## InGa<sub>2</sub>AlSb<sub>4</sub> (P-42m)
GW (G₀W₀@r2SCAN) results
calculated band gap: 0.85 eV

## ε-indium monoselenide (P-6m2)
HSE06+D3(BJ) results
calculated band gap: 1.17 eV
lab value: band gap = 1.31 eV (4 K, near-band-edge photoluminescence peak)

## Cu<sub>3</sub>AsTe<sub>4</sub> (I-42m), under uniaxial strain of +2% in the [100] direction, other dimensions fixed
HISS results
calculated band gap: 0.00 eV

## Mg<sub>2</sub>NiO<sub>3</sub> (Immm)
OFR2 results
calculated band gap: 2.11 eV

## MgPd<sub>2</sub>In (Fm-3m), using the TiPd<sub>2</sub>In cell parameters
HSE results
calculated band gap: 0.00 eV

## Ge<sub>7</sub>C<sub>3</sub> (Imm2)
HSE results
calculated band gap: 0.00 eV

## La<sub>2</sub>Ni<sub>2</sub>Ga (Immm)
HISS results
calculated band gap: 0.00 eV

## CdAlSbSe (R3m), (0001) biaxial strain, ε<sub>∥</sub> = -3%, ε<sub>⊥</sub> = 0
GW (G₀W₀@HSE06) results
calculated band gap: 1.64 eV

## BiSeI (bismuth selenoiodide) (P6<sub>3</sub>mc)
DD-RSH-CAM results
calculated band gap: 2.30 eV
lab value: BiSeI (Pnma): optical gap = 1.28 eV (optical absorption)

## MgZr<sub>3</sub>O (Pm-3m)
HSE results
calculated band gap: 0.00 eV

## potassium nitrate-III, -0.5% equibiaxial strain in (10-10)
r²SCAN results
calculated band gap: 3.52 eV

## PtTe (R-3m), under uniaxial strain of +2.4% in the [1-100] direction, other dimensions fixed
vdW-DF3-opt1 results
calculated band gap: 0.00 eV
lab value: unstrained PtTe (R-3m): band gap = 0 eV (a metal, no gap)

## CoCu (Amm2)
OFR2 results
calculated band gap: 0.00 eV

## AgZnVO<sub>4</sub> (I-4), -0.8% equibiaxial strain in (100)
HSE results
calculated band gap: 3.97 eV

## W<sub>3</sub>MoN<sub>4</sub> (P-6m2)
HISS+SOC results
calculated band gap: 0.00 eV

## Pb<sub>5</sub>Se<sub>3</sub>Te<sub>2</sub> (R3m)
HSE results
calculated band gap: 1.19 eV

## Ti<sub>2</sub>RuSi<sub>2</sub> (Immm), -0.8% equibiaxial strain in (001)
HSE results
calculated band gap: 0.00 eV

## CdHg<sub>3</sub>Te<sub>4</sub> (R3m), pressurized to 2 GPa
HISS results
calculated band gap: 0.67 eV

## Ca<sub>2</sub>Pd<sub>2</sub>CoNiP<sub>4</sub> (C222)
r2SCAN+rVV10 results
calculated band gap: 0.00 eV

## HgZn<sub>7</sub>S<sub>6</sub>Te<sub>2</sub> (P3m1), +2% equibiaxial strain in (0001)
GGA-PBEsol results
remark: doubtful: the gap is so narrow that the bands may be crossed or inverted
calculated band gap: 0.11 eV

## Ga<sub>3</sub>AlAs<sub>2</sub>Sb<sub>2</sub> (Pmm2)
evGW@r2SCAN results
calculated band gap: 0.94 eV

## Ga<sub>2</sub>S<sub>3</sub> (gallium sesquisulfide) (Imm2), (001) biaxial strain, ε<sub>∥</sub> = +1%, ε<sub>⊥</sub> = 0
PBEsol+D3 results
calculated band gap: 1.28 eV
lab value: unstrained Ga2S3 (Cc): band gap = 3.2 eV

## CdCrF<sub>6</sub> (R-3)
HSE results
calculated band gap: 3.24 eV

## pyrochlore Lu2Zr2O7 (Fd-3m)
HSE results
calculated band gap: 4.00 eV

## SrSbBiO<sub>6</sub> (P312), [11-20] axis strained uniaxially by -3%
mBJ results
calculated band gap: 3.34 eV

## Mg<sub>4</sub>MoTeO<sub>10</sub> (Amm2)
HSEsol results
calculated band gap: 3.57 eV

## Ag<sub>2</sub>Zn<sub>3</sub>Al<sub>3</sub> (R32)
r²SCAN results
calculated band gap: 0.00 eV

## Ag<sub>2</sub>O<sub>3</sub> (disilver trioxide) (Fdd2), -3% equibiaxial strain in (100)
HSE results
calculated band gap: 1.96 eV

## CuZnGa (P-62m), using the IrZnGa cell parameters
HSE results
calculated band gap: 0.00 eV

## ScGa<sub>2</sub>N<sub>3</sub> (Immm), using the ScIn<sub>2</sub>N<sub>3</sub> cell parameters
mTASK results
calculated band gap: 1.15 eV

## SrIr<sub>2</sub>O<sub>6</sub> (P-31m), under +1.8% shear between [11-20] and [1-100]
BLYP results
calculated band gap: 0.00 eV

## In5PAs2Sb2 (Imm2), +2.4% shear strain between [100] and [001]
r²SCAN results
remark: doubtful: the gap is so narrow that the bands may be crossed or inverted
calculated band gap: 0.03 eV